When HfSiC₂ (space group No. 160) (uniaxially strained by +2% along [0001]) is calculated with PBE+SOC, the theoretical band gap Eg is 1.08 eV. We ran GW (G₀W₀@PBE) on ordered Sc₀.₇₅Al₀.₂₅N (space group No. 156) (lattice parameters set to Ga₃AlN₄ values) and found that its theoretical band gap Eg is 4.25 eV. When δ-HAlO₂ (space group No. 31) (-1.5% (001) biaxial strain) is calculated with DFT-HSE06, the theoretical band gap Eg is 8.31 eV. When CdZn₂SSe₂ (space group No. 119) (lattice parameters set to MgZn₂SSe₂ values) is calculated with DFT-PBE, the theoretical band gap Eg is 1.11 eV. We ran WC on L12 Ni₃Sn (space group No. 221) and found that its theoretical band gap Eg is 0.00 eV. Experimentally, Ni3Sn (P63/mmc) has a band gap of 0 eV (metallic, no gap). When Mg₄TlAg₃ (space group No. 229) is calculated with DFT-r2SCAN, the theoretical band gap Eg is 0.00 eV. We ran MS2 on NiSi₃P₄ (space group No. 121) (+1% (001) biaxial strain) and found that its theoretical band gap Eg is 0.52 eV. We ran DFT-PBEsol on CaMg₂As₂ (space group No. 164) (pressurized to 2 GPa) and found that its theoretical band gap Eg is 1.09 eV. We ran RPBE on ScAlN2 (space group P-4m2) and found that its theoretical band gap Eg is 2.24 eV. When zinc-blende ZnSe (space group No. 216) (uniaxially strained by -0.8% along [001]) is calculated with DFT-PBEsol, the theoretical band gap Eg is 1.24 eV. Experimentally, unstrained ZnSe (zincblende, F-43m) has a band gap of 2.82 eV (0 K). When wurtzite cadmium sulfide (space group No. 186) (pressurized to 6 GPa) is calculated with TASK, the theoretical band gap Eg is 2.89 eV. In the lab, CdS (wurtzite, P63mc) at ambient pressure shows a band gap of 2.45 eV. We ran GLLB-SC on ordered Ga₀.₇₅Al₀.₂₅P (space group No. 121) and found that its theoretical band gap Eg is 2.61 eV.